Simulation summary

CdPdO2 in Pmna; r²SCANh; calculated band gap 2.06 eV
CrB-type MnB; r2SCAN meta-GGA; max. atomic moment 2.16 μB; magnetisation μ$_{0M}$ 1.46 T; absolute spin polarisation at the Fermi level 8 %; E(lowest non-FM order) − E(FM) 5 meV per magnetic atom; vs expt.: saturation moment per atom = 0.77 μB (10 K, vibrating-sample magnetometry)
AcBe2F7 in Cm; r²SCAN+rVV10; cell volume per atom 11.5 Å^3/atom
BaCdSb$_2$ in I4/mmm, spin-unpolarized; r2SCAN meta-GGA; cell volume per atom 32.5 Å^3/atom
ZnNi3O6 in R3; r²SCAN+U; calculated density 6.08 g/cm3; decomposition energy (negative if stable) 68 meV/atom
Ruddlesden–Popper Sr$_3$V$_2$O$_7$; GGA-PBE; bulk elastic modulus 146 GPa
Tl$_2$GeTeO$_6$ in R3; r2SCAN meta-GGA; shear modulus of elasticity 21 GPa; elastic modulus (E) 51 GPa
Cu$_2$Mg$_4$TiO$_8$ in I4/mmm; r²SCAN+rVV10 (remark: the magnetic order is undecided); magnetization M 0.00 Bohr magnetons per atom